{"compound": "DyRh₂Be₂", "space_group": "P3̄m1, no. 164", "method": "PBE", "atomic volume [Å³/atom]": 15.9}
{"compound": "Co(OH)F", "space_group": "Pmn2₁, no. 31", "method": "r2SCAN", "atomic volume [Å³/atom]": 8.9}
{"compound": "BaRh₃In₂", "space_group": "P6mm, no. 183", "system": "no spin", "method": "r2SCAN", "mass per unit volume [g/cc]": 8.87, "cohesive energy Ec [eV/atom]": 4.30, "electronic density of states at the Fermi level N(EF) [per eV per atom]": 0.493}
{"compound": "Rb₃AlC₈Cl₆", "space_group": "P1, no. 1", "method": "a learned potential, on a structure that the potential relaxed and DFT didn't", "V_MLIP (MLIP-relaxed geometry, not DFT-relaxed) [Å³/atom]": 21.82, "energy of formation ΔEf from a machine-learned interatomic potential at the geometry optimized with that potential rather than DFT [eV/atom]": -1.176, "MLP-predicted formation energy with respect to competing phases for a structure relaxed by the MLP only, without DFT [meV per atom]": 24}
{"compound": "CrB2O4", "space_group": "P21/c", "method": "r2SCAN+U", "mass per unit volume [g/cc]": 3.01, "E_hull (compound itself excluded from the hull) [meV per atom]": 89}
{"compound": "LaHfN3", "space_group": "Pmmn", "method": "r2SCAN", "calculated energy band gap [eV]": 0.67}
{"compound": "CsAuO2", "space_group": "I-42d", "method": "DD-r2SCANH with spin-orbit coupling", "Eg^dir − Eg (DD-r2SCANH) [eV]": 0.00}
{"compound": "Cs₂Pt₃Se₄", "space_group": "Fmmm, no. 69", "method": "r2SCAN", "electronic contribution to the dielectric constant from r2SCAN": 6.31}
{"compound": "Ba₂CoO₃I", "space_group": "P4/nmm, no. 129", "method": "r2SCAN+U+rVV10", "maximum magnetic moment on an individual atom [Bohr magnetons]": 2.11, "μ0M [T]": 0.17}
{"compound": "Cs₂MgMnF₆", "space_group": "Fm3̄m, no. 225", "method": "r2SCAN+U", "atomic volume [Å³/atom]": 15.4}
{"compound": "MnFeB₂", "space_group": "Pmc2₁, no. 26", "method": "r2SCAN", "ΔHf [eV/atom]": -0.37}
{"compound": "Cs₃CuCoO₄", "space_group": "Immm, no. 71", "method": "r2SCAN", "maximum magnetic moment on an individual atom [Bohr magnetons]": 2.89, "μ0M [T]": 0.00, "energy gain of the FM state over the most stable alternative spin configuration [meV per magnetic atom]": -33}
{"compound": "RbLi₆OsO₆", "space_group": "R3̄m, no. 166", "method": "r2SCAN", "magnetization M [Bohr magnetons per atom]": 0.00}
{"compound": "RbVSe₂", "space_group": "Fddd, no. 70", "method": "PBEsol", "atomic volume [Å³/atom]": 29.2}
{"compound": "Na₂O₂", "space_group": "P6₃/mmc, no. 194", "method": "PBE", "ΔHf [eV/atom]": -1.04, "lab value": "Na2O2 (hexagonal, P-62m): formation enthalpy -513 kJ/mol (298 K)"}
{"compound": "BPS4", "space_group": "I222", "method": "r2SCAN", "atomic volume [Å³/atom]": 23.8, "lab value": "volume 22.15 Å³/atom (diffraction)"}
{"compound": "Rb2NaCoCl6", "space_group": "Immm", "method": "r2SCAN+U", "ΔHf [eV/atom]": -1.62}
{"compound": "CsIr₂GeSi", "space_group": "I4mm, no. 107", "method": "r2SCAN", "ΔHf [eV/atom]": -0.41}
{"compound": "CaCo₃O₄", "space_group": "Pmn2₁, no. 31", "method": "r2SCAN+U", "mass per unit volume [g/cc]": 4.45, "E_hull (compound itself excluded from the hull) [meV per atom]": 50}
{"compound": "Fe2P2O7", "space_group": "C2/m", "system": "element: Fe", "method": "r2SCAN+U (U by linear response)", "band gap calculated with r2SCAN+U using its own U and without V [eV]": 5.30}
{"compound": "TiFeCo₄Si₂", "space_group": "P4/mmm, no. 123", "method": "r2SCAN", "mass per unit volume [g/cc]": 7.25, "E_hull (compound itself excluded from the hull) [meV per atom]": 15, "cohesive energy Ec [eV/atom]": 5.23, "electronic density of states at the Fermi level N(EF) [per eV per atom]": 0.15}
{"compound": "MnPdN", "space_group": "P4/mmm", "method": "r2SCAN", "ΔHf [eV/atom]": -0.36}
{"compound": "Y₂BrCl₅", "space_group": "Pm, no. 6", "method": "HSE06", "calculated energy band gap [eV]": 4.91}
{"compound": "LiBF₄", "space_group": "Cmcm, no. 63", "method": "r2SCAN", "mass per unit volume [g/cc]": 2.59, "E_hull (compound itself excluded from the hull) [meV per atom]": -80, "cohesive energy Ec [eV/atom]": 5.06, "lab value": "LiBF4 (orthorhombic): density 1.967 g/cm³"}